SiSn (P-3m1) | GFN1-xTB (tight binding) | V/N 26.4 Å3/atom
Pd (Fm-3m) | WC | ω_max(Γ) of the simulation cell 236.4 cm-1
palladium nickel silicide (PdNi3Si4) (Pm), biaxial ε∥ = +1%, (100) plane | GGA-PBE | lattice parameter along the a axis 5.250 Å | b-axis length 3.404 Å | lattice parameter c 5.853 Å | mass density 6.267 g/cm³ | ⟨dNN⟩ 2.328 Å | minimum first-shell coordination distance d_min of Si 2.263 Å
zinc-blende GaAs (F-43m) | MACE-MPA-0 (machine-learned potential) (remark: without LO-TO splitting) | maximum zone-center phonon frequency (no LO-TO splitting) 247 cm-1 [expt.: highest zone-centre phonon 269 cm⁻¹ (far-infrared ellipsometry)]
YO (F-43m), +2% biaxial strain in the (110) plane, other dimensions held | optB88-vdW | calculated band gap 0.00 eV
Zn2Ta2O7 (Fd-3m) | GGA-PBE | single-crystal elastic constant C44 64.30 GPa | polycrystalline Poisson's ratio ν (Hill average) 0.284 | aggregate compressional wave velocity VP 5.731 km/s | shear sound speed (polycrystalline) 3.150 km/s | θD from the mean sound velocity 451.6 K
hafnium tantalum aluminum carbide (HfTa8AlC6) (P-6m2) | LDA (remark: doubtful: it includes the strain energy of another functional's geometry) | E_f -0.65 eV atom⁻¹
WPO5 (Pnma), ε_[010] = -1%, uniaxial | PET-OMAD-S (machine-learned potential) | V/N 14.1 Å3/atom [expt.: unstrained WPO5 (Pna21): volume 13.67 Å³/atom (diffraction)]
Ag3Pt3Si2 (Pmmm) | MACE-MPA-0 (machine-learned potential) | frequency of the lowest Γ-point optical mode (negative values denote imaginary frequencies) -97.38 cm-1
PtCuAl (P3m1) | GGA-PBE | E_f -0.35 eV atom⁻¹
silver manganese nitride (Ag2MnN2) (P-3m1) | GGA-PBEsol | frequency of the lowest Γ-point optical mode (negative values denote imaginary frequencies) -101.5 cm-1
AuO2 (Fmmm), +1.5% biaxial strain in the (001) plane | rev-vdW-DF2 | V/N 16.8 Å3/atom
molybdenum tungsten sulfide (MoWS4), freestanding sheet, +6% in-plane biaxial strain | GGA-PBE | frequency of the lowest Γ-point optical mode (negative values denote imaginary frequencies) 128.9 cm-1
L1₁-ordered PtCu, constrained to the NiPt lattice | GGA-PBE | ⟨dNN⟩ 2.641 Å | Cu-site bond length averaged over the 12 nearest neighbours 2.678 Å
NiAs-type PtSb (P63/mmc) | r²SCAN | V/N 20.9 Å3/atom [expt.: volume 20.20 Å³/atom (diffraction)]
tantalum nitride (Ta2N) (I41/amd) | GGA-PBEsol | E_f -0.98 eV atom⁻¹ [expt.: Ta2N (phase not stated): formation enthalpy -65 kcal/mol, or -0.94 eV/atom (298 K)]
lanthanum manganese rhodium silicide (La2Mn2RhSi5) (Ibam) | GGA-PBE | V/N 17.3 Å3/atom
GeSiO4 (Cmmm), -1% biaxial strain in the (100) plane | mBJ | calculated direct band gap 5.104 eV
Al-Cu compound AlCu (P-6m2), (0001)-plane biaxial strain: +2.4%, cell clamped out of plane | EAM (force field) (remark: doubtful: it relaxed to a cell whose proportions differ from the given one's by over 8%; without LO-TO splitting) | maximum zone-center phonon frequency (no LO-TO splitting) 269 cm-1
KScHf2O6 (Amm2) | GGA-PBE | V/N 13.8 Å3/atom
double perovskite FeCrLa2O6 (R-3), ε_[1-100] = -3%, uniaxial | GGA-PBEsol | lattice parameter c 13.49 Å | mass density 6.926 g/cm³ | ⟨dNN⟩ 2.027 Å | minimum first-shell coordination distance d_min of Cr 1.930 Å | first-shell Cr bond distance (max.) 1.933 Å | mean strain normal to the load axis 1.345 %
CuAgAl (Pmmm) | GGA-PBEsol | mass density 6.281 g/cm³ | ⟨dNN⟩ 2.572 Å | lattice parameter along the a axis 2.852 Å | b-axis length 4.263 Å | lattice parameter c 4.314 Å | Ag-site bond length averaged over the 10 nearest neighbours 2.631 Å
zirconium tungsten titanium silicide (Zr2WTiSi4) (Pm), ε_[100] = -0.8%, uniaxial | r²SCAN | lattice parameter along the a axis 5.077 Å | b-axis length 3.748 Å | lattice parameter c 6.676 Å | mass density 6.888 g/cm³ | ⟨dNN⟩ 2.520 Å | minimum first-shell coordination distance d_min of Si 2.398 Å
W2S3Te (Imm2) | PBE+D3(BJ) | V/N 19.3 Å3/atom
strontium lanthanum mercury selenide (SrLa4HgSe8) (I-4) | PBE+D3(BJ) | E_f -1.87 eV atom⁻¹
lonsdaleite (C), under 4 GPa pressure | PBEsol+D3 | electron band mass 0.37 m0 [expt.: C (diamond, Fd-3m) at ambient pressure: electron mass 0.386 m_e (single crystal, conductivity, time-resolved cyclotron resonance)]
Zn2Cd2S3Se (P3m1), biaxial ε∥ = -1.5%, (0001) plane | GGA-PBEsol | lattice parameter along the a axis 3.915 Å | lattice parameter c 13.41 Å | mass density 4.950 g/cm³ | ⟨dNN⟩ 2.398 Å | minimum first-shell coordination distance d_min of Zn 2.310 Å | first-shell Zn bond distance (max.) 2.373 Å
8H-ZnS (P63mc), ε_[0001] = +2%, uniaxial | SevenNet-l3i5 (machine-learned potential) | V/N 20.5 Å3/atom [expt.: unstrained ZnS (8-layer polytype, P63mc): volume 19.71 Å³/atom (diffraction)]
indium aluminum antimonide (InAlSb2) (I-42d), biaxial ε∥ = +3%, (001) plane | PBE+D3 | calculated direct band gap 0.198 eV
indium sulfide (InS), freestanding sheet, constrained to the InSe lattice | HSE06@PBE | electron affinity 3.66 eV
Y-Zr-Fe compound YZrFe4 (F-43m) | LDA | density of states within about 0.2 eV of the Fermi energy 0.960 states/eV per atom | spin polarization near EF 6.85 % | maximum spin magnetic moment on a single atom 1.583 μ_B
yttrium scandium gallium oxide (YScGa2O6) (P-3m1), biaxial ε∥ = +3%, (10-10) plane | r²SCAN | harmonic mean of the directional hole effective masses 1.231 m0 | strain energy 17.33 meV/atom | mean in-plane stress σ∥ (positive = tensile) 7.922 GPa